Simulation summary

C2HfN2TaTi2 (C2/m)
functional: SevenNet-0 (machine-learned potential)
mean atomic volume: 10.8 A^3/atom

Al3S4 (C2/m)
functional: PET-OMat-S (machine-learned potential)
lowest optical-branch frequency at the BZ center (negative for an imaginary mode): 134.9 1/cm

Hf2S2TeSe (Pmc21)
functional: HSE06+D3(BJ)
calculated minimum direct band gap: 0.579 eV

CaAgTeF (P4/nmm), -1% uniaxial strain along [001]
functional: AM05
remark: doubtful
reciprocal of the direction-averaged inverse hole effective mass: 0.426 mₑ

Si2WZr2 (P4/mbm), biaxially strained by +2.4% in the (001) plane
functional: DFT (r2SCAN)
mean atomic volume: 17.5 A^3/atom

Sn4Si9C (Cm), -1.6% uniaxial strain along [001]
functional: PET-MAD-S 1.6 (machine-learned potential)
mean atomic volume: 21.5 A^3/atom

AgAl2IS3 (Cm)
functional: PET-OMat-S (machine-learned potential)
enthalpy of formation: -0.83 eV/atom

face-centered cubic Ag, biaxially strained by +1.5% in the (110) plane
functional: EAM (force field)
strain energy per atom: 4.138 meV per atom
mean in-plane normal stress in the tension-positive convention: 2.542 GPa

Co2NbTa3W2 (Pmm2), using the Ta3NbW2Ru2 cell parameters
functional: HSE12s
net magnetic moment μ: 0.32 Bohr magnetons per atom

CdPbSe2 (P63mc), uniaxially strained by -1.5% along [11-20]
functional: hybrid DFT (HSE06)
calculated bandgap: 1.54 eV

BiIn4Te3 (I4/mmm)
functional: DFT (PBEsol)
remark: without LO-TO splitting
highest Γ-point phonon frequency: 119 1/cm

Al9Ga3N2 (P-3m1)
functional: hybrid DFT (HSE06)
N(E) within ~0.4 eV of E_F: 0.284 states/eV per atom

CrNa2O4 (R-3), (0001) plane strained biaxially by +1%, remaining dimensions unchanged
functional: PET-OMat-S (machine-learned potential)
strain energy per atom: 0.315 meV per atom
mean in-plane normal stress in the tension-positive convention: 0.296 GPa

Hf2La2O5Se2 (I4/mmm), (001) plane strained biaxially by +1.5%, remaining dimensions unchanged
functional: DFT (PBEsol)
remark: doubtful: two programs disagree under PBEsol
strain energy per atom: 7.141 meV per atom

KNbO6Ti2 (C2/m)
functional: DFT (r2SCAN)
reciprocal of the direction-averaged inverse hole effective mass: 2.172 mₑ

Ag3Bi2 (C2/m)
functional: DFT (r2SCAN)
enthalpy of formation: 0.16 eV/atom

B4N3P (Amm2)
functional: GFN1-xTB (tight binding)
reciprocal of the direction-averaged inverse hole effective mass: 0.467 mₑ
VRH shear modulus G: 231.9 GPa
E_VRH: 548.2 GPa
ν (Hill average): 0.182
Vickers hardness H_V from an empirical formula: 35.01 GPa

Cr2NiO6Sn (R3)
functional: DFT (PBEsol)
mean atomic volume: 10.2 A^3/atom

CuAg4 (Immm)
functional: r2SCAN+rVV10
N(E) within ~0.2 eV of E_F: 0.242 states/eV per atom

1T-S2Ti, uniaxially strained by -1% along [0001]
functional: DFT (LDA)
N(E) within ~0.2 eV of E_F: 0.224 states/eV per atom
mean carrier speed at the Fermi energy: 3.811 10⁵ m/s
strain energy per atom: 0.405 meV per atom
uniaxial stress (+ tensile, − compressive): -0.743 GPa

CuCr2S4 (I41/amd), -1% biaxial strain in the (001) plane
functional: DFT (PBEsol)
out-of-plane strain normal to (001): 0.975 %

cubic double perovskite CdO6Sr2W
functional: hybrid DFT (HSE06)
remark: doubtful: it includes the strain energy of another functional's geometry
enthalpy of formation: -2.35 eV/atom

CaCdPH (P63mc), +1% biaxial strain in the (0001) plane
functional: r2SCAN-L
CBM effective mass: 0.51 mₑ

InLuSn2 (P4/nmm)
functional: r2SCAN+SOC
N(E) within ~0.2 eV of E_F: 0.384 states/eV per atom

Co3Pd (P63/mmc), FM state
functional: DFT (PBEsol)
mean atomic volume: 11.6 A^3/atom

BaCu3InS4 (Ama2)
functional: DFT (PBEsol)
CBM effective mass: 0.19 mₑ

InSH (Pm), -2% uniaxial strain along [001]
functional: DFT (LDA)
CBM effective mass: 0.29 mₑ

AlBr4Cu (I-4)
functional: B1WC
calculated bandgap: 4.03 eV
observed: AlBr4Cu (P-42c): optical gap = 4.39 eV (powder, diffuse reflectance onset)

BaPd2Al5 (Immm)
functional: PET-OMat-S (machine-learned potential)
remark: without LO-TO splitting
highest Γ-point phonon frequency: 409 1/cm

Fe7InN2 (Fm-3m), biaxially strained by +1.5% in the (001) plane
functional: DFT (PBEsol)
mean atomic volume: 10.9 A^3/atom

Fe2HfO (Cmmm), spiral order, spins rotating in 120° steps
functional: DFT (PBEsol)
calculated bandgap: 0.00 eV

Ba2BiO6Ta (C2/m), uniaxially strained by -0.75% along [001]
functional: DFT (r2SCAN)
mean atomic volume: 15.8 A^3/atom